DFT results

compound & space group & case & theory & remark & result & observed \\
\hline
Mn2Pd3Ag3 & I4mm & - & PBEsol & doubtful: it includes the strain energy of another functional's geometry & E$_f$ -0.04 eV/atom & - \\
Ga$_2$S$_2$Te & I4$_1$md & - & PBE & without LO-TO splitting & maximum zone-center phonon frequency (no LO-TO splitting) 357 cm^-1 & - \\
beta′-ZnAg & Pm-3m & (001) plane strained biaxially by -0.75% & PET-OMat-S (machine-learned potential) & - & E$_{strain}$ 0.084 meV/atom; mean in-plane stress σ$_∥$ (positive = tensile) -0.090 GPa & - \\
NaCsF$_2$ & R-3m & - & PW91 & - & electron effective mass 0.44 m₀ & - \\
PbHfSr$_2$O$_6$ & P4/mmm & - & MACE-MPA-0 (machine-learned potential) & without LO-TO splitting & maximum zone-center phonon frequency (no LO-TO splitting) 714 cm^-1 & - \\
Ta$_2$ZrMgO$_8$ & P2 & - & PBEsol & - & min. optical phonon freq. at Γ (imag. as negative) 101.1 cm^-1 & - \\
Zn$_3$SeTe$_2$ & P3m1 & - & PET-OMAD-S (machine-learned potential) & - & min. optical phonon freq. at Γ (imag. as negative) 38.72 cm^-1 & - \\
Sn$_2$InAg & P-3m1 & - & PBEsol & - & mean atomic volume 25.3 Å^3/atom & - \\
TiZr2S6 & - & sheet, -2.4% uniaxial strain in its plane, at right angles to a shortest lattice vector & r2SCAN & - & valence band maximum below the vacuum level 6.30 eV & - \\
MoTiZr$_2$Si$_8$ & P2 & - & PET-OMat-S (machine-learned potential) & - & B$_0$ 141 GPa & - \\
SnSi$_5$C$_6$ & P3m1 & - & PET-OMat-S (machine-learned potential) & - & mean atomic volume 11.4 Å^3/atom & - \\
Bi$_2$Mg$_2$Ca & P-3m1 & +3% uniaxial deformation along [0001] & r²SCAN+D3(BJ) & - & reciprocal of the direction-averaged inverse hole effective mass 0.157 m₀; E$_{strain}$ 4.769 meV/atom; stress along the uniaxial loading direction (positive for tension) 1.822 GPa & unstrained Bi2Mg2Ca (P-3m1): hole mass 0.46 m_e (single crystal, density-of-states mass from room-temperature Seebeck and Hall data) \\
NaBiHf2O6 & P4mm & - & GW (G0W0 from PBE) & - & calculated direct band gap 3.917 eV & - \\
BBr$_3$ & P6$_3$/m & - & BLYP & doubtful: it relaxed to a cell whose proportions differ from the given one's by over 8% & mean atomic volume 40.2 Å^3/atom & volume 30.65 Å³/atom (diffraction) \\
HfZr3Ti2N6 & Amm2 & +1.5% biaxial strain in the (001) plane & r2SCAN & - & distance from nitrogen to the furthest atom in its first coordination sphere 2.351 Å; out-of-plane strain ε$_⊥$ for the (001) orientation -0.704 % & - \\
NbW$_3$S$_8$ & P-6m2 & +3% (0001) biaxial strain, out-of-plane dimension fixed & GFN1-xTB (tight binding) & - & DOS within ~0.4 eV of E$_F$ 0.261 states/eV per atom; E$_{strain}$ 20.04 meV/atom; mean in-plane stress σ$_∥$ (positive = tensile) 5.869 GPa & - \\